DFT-HSE06 predicts that C_{Ga} in cubic gallium monoarsenide has a transition level above valence band (+1/0) of 1.02 eV, a transition level below conduction band (+1/0) of 0.33 eV, a transition level above valence band (0/-1) of 1.34 eV and a transition level below conduction band (0/-1) of 0.01 eV. When GaAs (F-43m) is measured, the defect level below the conduction band is 5.913 meV (for C, donor, Ga site, low temperature), the defect level below the conduction band is 5.91 meV (for C, donor) and the defect level above the valence band is 26.4 meV, or 0.0264 eV (for C, acceptor). When GaAs (zincblende, F-43m) is measured, the defect level above the valence band is 0.026 eV (for C, acceptor).
DFT-r2SCAN gives iridium-193 Mössbauer spectra of V2RuIr (Amm2) a quadrupole splitting (Ir) of -0.72 mm/s, a field gradient Vzz (Ir) of -4.09 ×10²¹ V/m² and a field gradient's asymmetry (Ir) of 0.96.
DFT-r2SCAN gives Sr3Al2 (Cmmm) a mean Bader charge (Al) of -1.35 e.
r²SCAN+rVV10 predicts that Cu2ZnSnS4(100) (I-4) on AlGaAs2(001) (P-4m2) [zincblende (100)] has a shortest distance across of 2.32 Å.
r²SCAN+rVV10 predicts that AlP(100) (F-43m) on TaVO5(100) (Pnma) has a work of separation of 0.99 J/m².
r²SCAN+rVV10 predicts that MgGeP2(001) (I-42d) on Ge(100) (Fd-3m) has a work of separation of 1.36 J/m² and an interface dipole of 0.06 eV.
GW (G0W0@r²SCAN) predicts that Cu6TaVS8 (P-4m2) has a computed band gap of 2.20 eV.
r²SCAN with HSE06 band edges predicts that Mo_{Mg} in Mg2Mo3O8 (P63mc) (2b site at fractional coordinates 1/3, 2/3, 0.44, optimal growth conditions for forming this defect) (remark: further charges may be stable) has a formation energy with Fermi level at valence band top (charge 0) of 0.71 eV.
r²SCAN + SOC gives InTe2Se (P21/m) (remark: The undoped crystal's own electrons and holes change the coefficient by 10 μV/K or more up to 10²¹ per cm³ at 300 K, up to 10²¹ at 600 K and up to 10²¹ at 900 K, and the second set's often at heavier doping and lower temperature too. Those values, of which some even have their sign reversed, hang on the overlap, and on giving electrons and holes the same relaxation time. r2SCAN can close a real gap) a undoped conductivity over relaxation time (third, 300 K) of 1.6 ×10¹⁸ per Ω m s, a undoped conductivity over relaxation time (third, 600 K) of 1.6 ×10¹⁸ per Ω m s and a undoped conductivity over relaxation time (third, 900 K) of 1.9 ×10¹⁸ per Ω m s.
DFT-r2SCAN predicts that Sc2ZrAu2 (P4/mbm) has a field gradient Vzz (Au) of 34.8 ×10²¹ V/m², a field gradient's asymmetry (Au) of 0.18, a quadrupole coupling size (Au) of 460 MHz and a highest NQR line (Au) of 231 MHz.
DFT-r2SCAN gives Zn2Si2As3P (C2) a rms displacement along one axis at 298 K (Zn) of 0.098 Å, a rms displacement along one axis at 298 K (Si) of 0.080 Å, a rms displacement along one axis at 298 K (As) of 0.081 Å and a rms displacement along one axis at 298 K (P) of 0.081 Å.
DFT-r2SCAN predicts that La2Pt3ZnGa4 (P-4m2) has an elastic constant (C44) of 25.8 GPa.
r²SCAN + SOC gives CaCoPdSi2 (I-4m2) a magnetic anisotropy constant of 0.058 MJ/m³ and a magnetic anisotropy energy of 0.030 meV per magnetic atom.
r²SCAN with HSE06 band edges gives Ir_{La} in A-type lanthanum sesquioxide a zero phonon line (hole capture at charge -1) of 2.75 eV, a relaxation energy (hole capture at charge -1) of 0.90 eV, a mean phonon energy (hole capture at charge -1) of 60 meV, an emission peak if radiative (hole capture at charge -1) of 1.86 eV and an emission width at 300 K (hole capture at charge -1) of 0.60 eV.
r²SCAN with HSE06 band edges predicts that interstitial N in CaSiN2 (Pbca) (remark: further charges may be stable) has a transition level above valence band (+3/+1) of 0.54 eV.
DFT-r2SCAN gives Ni3Sn-type UPt3 a field gradient Vzz (Pt) of 22.2 ×10²¹ V/m² and a field gradient's asymmetry (Pt) of 0.21.
HSE06 + SOC predicts that hole transport in Nb4AlC3 (P63/mmc) has a Seebeck coefficient at 300 K (doping 1e+18 per cm³) of -14 μV/K, a Seebeck coefficient at 300 K (doping 1e+19 per cm³) of -14 μV/K, a Seebeck coefficient at 300 K (doping 1e+20 per cm³) of -14 μV/K and a Seebeck coefficient at 300 K (doping 1e+21 per cm³) of -13 μV/K.
r²SCAN+rVV10 and r²SCAN gives ZnInAlSe4 (I-4) a hole polaron mass of 0.86 m_e.
r²SCAN + SOC gives electrons as charge carriers in C11H8Cl2N2OZn (C2/c) (remark: The electrons are so heavy that they may hop rather than move in bands, which the calculation assumes) a Seebeck coefficient at 300 K (doping 1e+21 per cm³) of -93 μV/K.
DFT-r2SCAN predicts that Cl as an interstitial at the interface of NiSi2(111) on Si(111), type A (0.49×10¹⁴ per cm²) (remark: another sort of site lies lower; an idealized interface; this method failed its lab check) has a segregation energy (from the interior of Si) of -0.43 eV and a segregation energy (from the interior of NiSi2) of -3.17 eV.
r²SCAN+U predicts that dysprosium chromate(V) (I4122) has a rms displacement along one axis at 298 K (Dy) of 0.068 Å, a rms displacement along one axis at 298 K (Cr) of 0.066 Å and a rms displacement along one axis at 298 K (O) of 0.095 Å.
r²SCAN+rVV10 gives amorphous germanium-tellurium-selenium (6 at.% Ge, 60 at.% Te and 34 at.% Se) a formation energy of 0.054 eV/atom.
r²SCAN+U predicts that CaYMo2O8 (I-4) (at 600 kelvin) has a cubic forces at classical thermal displacements percent of harmonic of 21, a four phonon percent of heat carrying phonons scattering of 9 and a tunnelling percent of conductivity of 35.
r²SCAN + SOC gives hole transport in Cd5Te4S (R3m) (remark: The undoped crystal's own electrons and holes change the coefficient by 10 μV/K or more up to 10¹⁸ per cm³ at 600 K and up to 10¹⁹ at 900 K, and the second set's often at heavier doping and lower temperature too. Those values hang on the gap, and on giving electrons and holes the same relaxation time. r2SCAN usually makes a gap too narrow. HSE06 gives these bands a gap of 0.84 eV) a highest power factor over relaxation time (300 K) of 2.9 ×10¹⁰ W/(m K² s).
r²SCAN+U gives mawbyite (PbFe2(AsO4)2(OH)2) (at 300 kelvin) a frequency below which heat is carried in 100 nm grains (90%) of 347 cm-1.
DFT-r2SCAN gives Cs2PtTeO6 (P-3m1) (at 300 K) a median speed (heat carriers along the best direction) of 7.4 km/s and a median lifetime (heat carriers along the best direction) of 5.4 ps.
DFT-r2SCAN predicts that Ni5SbAs (P4/mmm) has an elastic constant (C66) of 41.5 GPa.
DFT-r2SCAN predicts that Y4Cu3In (Pmm2) has a states at Fermi level of 0.70 per eV per atom and an unenhanced Sommerfeld coefficient of 13.20 mJ/(mol K²).
DFT-r2SCAN predicts that Th2CH (P3m1) has an energy above hull of 16 meV/atom, a cohesive energy of 5.95 eV/atom, a states at Fermi level of 0.40 per eV per atom, an unenhanced Sommerfeld coefficient of 3.80 mJ/(mol K²), a density of 10.23 g/cm³ and a formation energy with spin-orbit coupling of -0.503 eV/atom.
GW (G0W0@r²SCAN) predicts that Cu2MgSiS4 (I-42m) has a computed band gap of 3.13 eV. In the lab, Cu2MgSiS4 (Pmn21) shows an optical gap of 3.2 eV (at an unstated temperature, by diffuse reflectance).
r²SCAN + SOC predicts that Co5Ir (P-62m) has an orbital moments (spins along c, Ir) of 0.069 μB and an orbital moments (spins along a, Ir) of 0.092 μB.
DFT-r2SCAN predicts that Mg3Pt2Cu (Cmmm) has a field gradient Vzz (Pt) of 4.61 ×10²¹ V/m² and a field gradient's asymmetry (Pt) of 0.32.